Calculated properties

Formula	Space group	Method	Cell volume per atom [A^3/atom]	experiment
AgGaO2	Pna21	hybrid DFT (HSE06)	14	volume = 13.59 Å³/atom (293 K, diffraction)
AgAuInAlTe4	I-4	HSE06+D3	30	-
Nd$_{3}$Au$_{3}$As$_{4}$	I$\bar{4}$3d	DFT (r2SCAN)	23	-
RbBa2Al5Si3O16	P1	DFT (r2SCAN)	15	-
Ca3Al4	Immm	r2SCAN+rVV10	25	-
CuGaI$_{4}$	I$\bar{4}$	DFT-LDA	33	volume = 35.91 Å³/atom (diffraction)
Y$_{3}$O$_{4}$I	P4/mmm	DFT (r2SCAN)	18	-
h-boron nitride	-	r2SCAN+rVV10	9	volume = 9.04 Å³/atom (diffraction)
W$_{6}$MoRe$_{2}$O$_{24}$F$_{3}$	C2/m	DFT (r2SCAN)	14	-
Ba$_{2}$O	P4/nmm	rev-vdW-DF2	40	-
In$_{2}$O$_{2}$F	Ibca	r2SCAN+rVV10	14	-
cubic scandium oxide	Ia$\bar{3}$	r2SCANh	12	volume = 11.92 Å³/atom (diffraction)
Ti$_{4}$VC$_{5}$	I4/m	DFT (r2SCAN)	10	-
Ni$_{4}$Al$_{3}$Ge	Im$\bar{3}$m	DFT (r2SCAN)	12	-
SrSbSe$_{2}$F	Pca2$_{1}$	r2SCAN+rVV10	25	-
MgHg$_{3}$As$_{16}$	P2$_{1}$	DFT (r2SCAN)	25	-
strontium titanate (SrTiO$_{3}$)	R$\bar{3}$c	HSEsol	12	SrTiO3 (Pm-3m): volume = 11.91 Å³/atom (diffraction)
In$_{6}$MoO$_{12}$	R3	DFT (r2SCAN)	13	-
PtSnS	P2$_{1}$3	hybrid DFT (HSE06)	19	-
LaBN$_{2}$	P2$_{1}$	r2SCAN+rVV10	13	LaBN2 (P-1): volume = 12.64 Å³/atom (diffraction)
RbTe$_{2}$O$_{6}$	C2/m	DFT (r2SCAN)	15	-
YZr2Pt3Sb3Te	Cc	DFT (r2SCAN)	22	-
CdI	P6$_{3}$/mmc	r2SCAN+rVV10	37	-
Pt$_{10}$Zn$_{7}$Ga$_{3}$	Pmm2	DFT (r2SCAN)	14	-
MgCdZn$_{2}$Si$_{3}$As$_{6}$S	P1	r2SCANh	22	-
Mg$_{2}$SnSe$_{4}$	Cmmm	r2SCAN+rVV10	23	-
Li2AlNbO4	P63/mmc	DFT (r2SCAN)	9	-
Ag2MgSnS4	I-42m	DFT (r2SCAN)	24	-
Al$_{4}$GeO$_{8}$	P$\bar{4}$m2	DFT (r2SCAN)	9	-
CuMg$_{5}$O$_{6}$	C2	r2SCAN+U	9	-
Hg3MoO6	Ia-3	r2SCAN+U	16	-
LaCu2O4	C2/c	r2SCAN+U	12	-